Computed values

| crystal | space group | system | functional | volume [Å³/atom] | lab value |
|---|---|---|---|---|---|
| Sc$_2$SbTe$_5$ | I4/mmm | - | r2SCAN+rVV10 | 29.2 | - |
| LaMoN$_3$ | Pnma | no spin | r2SCAN | 13.1 | - |
| Li2IrTeSe5 | P21/c | - | r2SCAN | 21.3 | - |
| K$_2$NiP | Cmcm | - | r2SCAN | 25.5 | - |
| Y2Pt2Te5 | R-3 | - | r2SCAN+rVV10 | 30.4 | - |
| NaZnAl$_2$N$_3$ | Pbam | - | r2SCAN | 11.4 | - |
| Fe2P-type Pt2Ge | P-62m | - | r2SCAN | 15.5 | - |
| hexagonal antiperovskite Ba$_3$SbN | - | - | r2SCAN | 33.3 | - |
| NiGeWO6 | P2/c | - | r2SCAN+U | 10.2 | - |
| MnCoGa | Pnma | - | r2SCAN | 12.8 | - |
| CaZrN2 | R-3m | - | r2SCAN+rVV10 | 13.2 | - |
| Sr$_2$Nb$_2$O$_5$ | P4/mmm | - | r2SCAN | 14.3 | - |
| MgAu$_2$GeS$_4$ | P$\bar{4}$2c | - | r2SCAN | 29.5 | - |
| Ba$_2$Pd$_3$Ge | R$\bar{3}$m | - | r2SCAN-L | 22.5 | - |
| NbCo$_2$As$_3$ | P$\bar{6}$m2 | - | r2SCAN+rVV10 | 14.7 | - |
| IrV$_2$O$_6$ | P321 | - | r2SCAN | 9.8 | - |
| TaN | P3m1 | - | r2SCAN | 10.7 | TaN (P6/mmm): volume 11.31 Å³/atom (diffraction) |
| Mn4GeSi3 | R3 | - | r2SCAN | 12.2 | - |
| BiAsTeSe$_2$ | R3m | - | r2SCAN+rVV10 | 27.8 | - |
| Hf$_3$MoAs$_6$ | Pmc2$_1$ | - | r2SCAN+rVV10 | 18.1 | - |
| HfNiAs2 | P-3m1 | - | r2SCAN+rVV10 | 16.6 | - |
| ullmannite-type IrSbSe | - | - | r2SCAN+rVV10 | 19.9 | - |
| MgTiTeO$_6$ | P312 | - | r2SCAN+U | 11.2 | - |
| Zr$_6$SnSi$_2$ | P$\bar{6}$ | - | r2SCAN | 20.9 | - |
| V4MnFe2 | C2/m | - | r2SCAN | 12.8 | - |
| RuTeSe5 | P-1 | no spin | r2SCAN+rVV10 | 23.6 | - |
| V$_3$Sb$_4$ | Fmmm | - | r2SCAN+rVV10 | 22.6 | - |
| CaMg$_{15}$Si$_8$ | R3m | - | r2SCAN | 21.9 | - |
| L10 platinum manganese | - | - | r2SCAN | 14.7 | volume 13.79 Å³/atom (diffraction) |
| Mn$_2$GaSi | P$\bar{3}$1m | - | r2SCAN | 13.9 | - |
| Bi2CdO2F4 | I4mm | - | r2SCAN+rVV10 | 15.0 | - |
| GaTaO$_2$ | P2$_1$/m | - | r2SCAN | 15.0 | - |